Computed values

rhombohedral Mg₃N₂ (magnesium nitride) [R3̄c], +0.5% uniaxial deformation along [0001] by LDA → calculated band gap E_g 1.37 eV [experiment: unstrained Mg3N2 (Ia-3): band gap 2.8 eV]
rhombohedral KAsF₆ (potassium hexafluoroarsenate) [R3̄], +3% strain along the [0001] axis, no transverse cell relaxation by HSE06 → calculated band gap E_g 8.11 eV
Sc4PSe3 [Pm-3m] by TM → calculated band gap E_g 0.00 eV
BaMg2As2 [I4/mmm] by HSE06 → calculated band gap E_g 1.13 eV
orthorhombic WNi [Pmma] by HSE06 → calculated band gap E_g 0.00 eV
tetragonal ordered Mg₀.₅Zn₀.₅Se [P4̄m2], at 4 GPa by HSE03 → calculated band gap E_g 2.94 eV
rhombohedral B₄PAsSb₂ [R3m], +0.5% uniaxial deformation along [112̄0] by PBEsol → calculated band gap E_g 0.39 eV
cubic cadmium sulfide [F4̄3m] by HSE06 → calculated band gap E_g 1.91 eV [experiment: band gap 2.53 eV (zincblende)]